Computed values

We ran DFT-PBEsol on ZnZrN2 (space group No. 46) (lattice fixed to that of SnZrN2) and found that its calculated energy band gap is 0.62 eV.
We ran PET-MAD-S 1.6 (machine-learned potential) on CdZnO2 (space group No. 115) (uniaxially strained by +1.5% along [100], zero transverse strain) (remark: without LO-TO splitting) and found that its ω_max(Γ) is 492 cm^-1.
When half-Heusler niobium iron antimonide (uniaxially strained by +4.5% along [001], zero transverse strain) is calculated with DFT-PBEsol, the strain energy is 32.84 meV per atom and the σ (uniaxial, tension positive) is 12.98 GPa.
We ran PET-OMat-S (machine-learned potential) on RuCu3 (space group P4/mmm) and found that its V/N is 12.4 Å3/atom.
We ran DFT (LDA) on AlCu (space group No. 166) and found that its N(E) within ~0.2 eV of EF is 0.322 states/eV per atom and its Fermi velocity averaged over the Fermi surface is 9.468 10⁵ m/s.
We ran DFT-r2SCAN on WMo3Se2Te6 (space group P3m1) and found that its calculated minimum direct band gap is 0.945 eV.
When Pd2GeSi (space group No. 51) is calculated with DFT-PBE, the N(E) within ~0.2 eV of EF is 0.256 states/eV per atom.
We ran DFT-r2SCAN on O3-sodium chromite and found that its maximum atom-resolved spin moment is 2.890 μ_B.
When WMoGeSi3 (space group No. 38) (+1% (100) biaxial strain) is calculated with DFT-PBEsol, the V/N is 13.9 Å3/atom.
We ran GFN1-xTB (tight binding) on Si2CGe (space group No. 8) (uniaxially strained by +2.4% along [100]) and found that its V/N is 16.6 Å3/atom.
We ran r2SCAN+rVV10 on manganese(II) bromide (space group No. 12) (+1.6% (001) biaxial strain) and found that its total magnetic moment per atom is 0.00 Bohr magnetons per atom.
When simple cubic Ge (space group Pm-3m) is calculated with PET-OMAD-S (machine-learned potential), the VRH shear modulus G is 26.33 GPa, the Young's modulus E in the Hill approximation is 70.29 GPa, the C11 is 156.5 GPa, the C12 is 28.19 GPa, the C44 is 13.06 GPa and the νH is 0.335. Experimentally, Ge (Fd-3m) has a shear modulus of 54.6 GPa, a Young's modulus of 131.6 GPa (isotropic aggregate from single-crystal elastic constants) and a Poisson's ratio of 0.28.
When yuanjiangite (AuSn) (uniaxially strained by +2% along [1-100], zero transverse strain) is calculated with DFT-PBE, the N(E) within ~0.2 eV of EF is 0.337 states/eV per atom, the Fermi velocity averaged over the Fermi surface is 11.21 10⁵ m/s, the strain energy is 2.432 meV per atom and the σ (uniaxial, tension positive) is 1.641 GPa.
When fluorite-type PtAl2 (space group Fm-3m) (on the lattice of PtGa2) is calculated with DFT-r2SCAN, the N(E) within ~0.2 eV of EF is 0.377 states/eV per atom and the Fermi velocity averaged over the Fermi surface is 10.38 10⁵ m/s.
We ran DFT-PBEsol on L10 FeNi (space group No. 123) (-1% (001) biaxial strain) and found that its total magnetic moment per atom is 1.57 Bohr magnetons per atom. In experiments on unstrained FeNi (alloy, Fm-3m), the saturation moment per atom is 1.64 μB (magnetic induction).
When α-tantalum hemicarbide (-1% (0001) biaxial strain) is calculated with PET-MAD-S 1.6 (machine-learned potential), the V/N is 13.6 Å3/atom. Experimentally, unstrained Ta2C (P-3m1) has a volume of 13.77 Å³/atom (293 K, diffraction).
When In3Ga3WO12 (space group R3) is calculated with PET-OMat-S (machine-learned potential), the V/N is 11.8 Å3/atom.
When TiC (space group Immm) (on the lattice of TiB) is calculated with WC+SOC, the N(E) within ~0.4 eV of EF is 0.168 states/eV per atom.
When CuGa5Se8 (space group No. 111) (uniaxially strained by -2.4% along [110]) is calculated with DFT-PBEsol, the avg. transverse strain εT is 0.549 %.
When tantalum carbide (space group No. 194) is calculated with DFT (LDA), the V/N is 12.6 Å3/atom. Experiment gives TaC (Fm-3m) a volume of 11.04 Å³/atom (diffraction).
When CdGe2I6 (space group No. 164) is calculated with rev-vdW-DF2, the average electron effective mass is 0.63 m0.
When Ag3Au3GaSb (space group No. 160) is calculated with DFT-PBE, the unit cell dimension a is 4.728 Å, the lattice constant c is 23.52 Å, the volumetric mass density is 12.10 g/cm3 and the average nearest-neighbor distance ⟨dNN⟩ is 2.838 Å.
We ran SevenNet-0 (machine-learned potential) on CuGaSn2O6 (space group No. 146) and found that its V/N is 11.8 Å3/atom.
We ran DFT (LDA) on ZrWSiN (space group R3m) (at 5 GPa) and found that its N(E) within ~0.2 eV of EF is 0.599 states/eV per atom and its Fermi velocity averaged over the Fermi surface is 3.646 10⁵ m/s.
When Ru2BSb (space group No. 4) is calculated with SevenNet-l3i5 (machine-learned potential), the ΔHf is 0.02 eV/atom.
When Ru2Ge3 (space group P-4c2) (-0.75% biaxial strain in the (001) plane) is calculated with mBJ, the directionally averaged hole effective mass (harmonic mean) is 0.247 m0.
When PtNi3GeSi3 (space group No. 6) (uniaxially strained by +2.4% along [010], zero transverse strain) is calculated with DFT-PBEsol, the N(E) within ~0.2 eV of EF is 0.307 states/eV per atom, the strain energy is 5.402 meV per atom and the σ (uniaxial, tension positive) is 5.596 GPa.
We ran DFT-PBEsol on Au5Zn (space group R32) and found that its V/N is 16.5 Å3/atom.
When HZO (space group No. 7) (uniaxially strained by +2.4% along [010], zero transverse strain) is calculated with DFT-PBE, the directionally averaged hole effective mass (harmonic mean) is 2.117 m0, the strain energy is 5.148 meV per atom and the σ (uniaxial, tension positive) is 5.901 GPa.
When Y2CrSbO7 (space group No. 74) is calculated with PBE+U, the unit cell dimension a is 7.250 Å, the lattice constant b is 7.333 Å and the lattice constant c is 10.26 Å.
When RuCoNiSi6 (space group No. 156) is calculated with DFT-PBEsol, the unit cell dimension a is 3.804 Å, the lattice constant c is 9.599 Å, the volumetric mass density is 5.346 g/cm3, the average nearest-neighbor distance ⟨dNN⟩ is 2.312 Å, the shortest Co–neighbor distance in the first coordination shell is 2.257 Å and the longest Co–X distance (X = first-shell neighbor) is 2.338 Å.
When Hf3ZrN4 (space group No. 65) is calculated with DFT-PBE, the longest N–X distance (X = first-shell neighbor) is 2.309 Å.